{"formula": "tetragonal In6La", "sg": "P4/nbm", "case": "+1.5% uniaxial strain along [100]", "xc": "GGA-PBEsol", "density of states within about 0.4 eV of the Fermi level [states/eV per atom]": 0.283, "uniaxial stress, positive in tension [GPa]": 1.203}
{"formula": "monoclinic FeSTe", "sg": "P21/c", "case": "+1% uniaxial strain along [010]", "xc": "GGA-PBEsol", "remark": "doubtful", "density of states within about 0.4 eV of the Fermi level [states/eV per atom]": 0.548}
{"formula": "monoclinic Al3GaSc2Si4Ta2", "sg": "C2", "case": "-1% biaxial strain in the (001) plane", "xc": "GGA-PBE", "density of states within about 0.4 eV of the Fermi level [states/eV per atom]": 0.651, "energy relative to the unstrained cell [meV/atom]": 2.710, "mean in-plane stress, positive in tension [GPa]": -2.630}
{"formula": "tetragonal CoLa2O4", "sg": "I4/mmm", "case": "spins alternating (001) planes", "xc": "GGA-PBE", "remark": "doubtful: the average over energy may be far from the value at the Fermi level itself, and can even change the other way", "density of states within about 0.4 eV of the Fermi level [states/eV per atom]": 0.312}
{"formula": "monoclinic Mo3W", "sg": "C2/m", "case": "R-3m order", "xc": "GGA-PBE", "density of states within about 0.4 eV of the Fermi level [states/eV per atom]": 0.611, "energy relative to the P2/m order [meV/atom]": 0.100}
{"formula": "orthorhombic Fe2MnNi9", "sg": "Cmmm", "case": "+3% biaxial strain in the (100) plane", "xc": "LAK", "density of states within about 0.4 eV of the Fermi level [states/eV per atom]": 0.417, "spin polarisation near the Fermi level [%]": -40.04, "largest spin moment on one atom [μB]": 3.693}
{"formula": "monoclinic As2BSc", "sg": "Cm", "case": "+3% biaxial strain in the (001) plane", "xc": "GGA-PBE", "density of states within about 0.4 eV of the Fermi level [states/eV per atom]": 0.249}
{"formula": "hexagonal Mn6Sn6Y", "sg": "P6/mmm", "case": "+2.4% uniaxial strain along [0001]", "experiment": "unstrained Mn6Sn6Y (P6/mmm): ordered moment = 2.15 μB (powder, for Mn, 2 K, neutron diffraction)", "xc": "GGA-PBEsol", "density of states within about 0.4 eV of the Fermi level [states/eV per atom]": 0.609, "spin polarisation near the Fermi level [%]": -16.61, "largest spin moment on one atom [μB]": 2.353}
{"formula": "tetragonal O6ReS", "sg": "I4/mmm", "case": "at 7.5 GPa", "xc": "PW91", "density of states within about 0.4 eV of the Fermi level [states/eV per atom]": 0.274}
{"formula": "tetragonal Al2Ni9Pd", "sg": "P4/mmm", "xc": "rSCAN", "density of states within about 0.4 eV of the Fermi level [states/eV per atom]": 0.931, "spin polarisation near the Fermi level [%]": -55.35, "largest spin moment on one atom [μB]": 0.686}
{"formula": "tetragonal Cu3I2O4Sr2", "sg": "I4/mmm", "xc": "GGA-PBE", "remark": "doubtful", "density of states within about 0.4 eV of the Fermi level [states/eV per atom]": 0.315, "largest spin moment on one atom [μB]": 0.001}
{"formula": "orthorhombic Co2NiRuSi8", "sg": "Pmmm", "case": "+1.2% shear strain between [010] and [100]", "xc": "GGA-PBEsol", "density of states within about 0.4 eV of the Fermi level [states/eV per atom]": 0.339, "energy relative to the unstrained cell [meV/atom]": 0.515, "shear stress [GPa]": 1.055}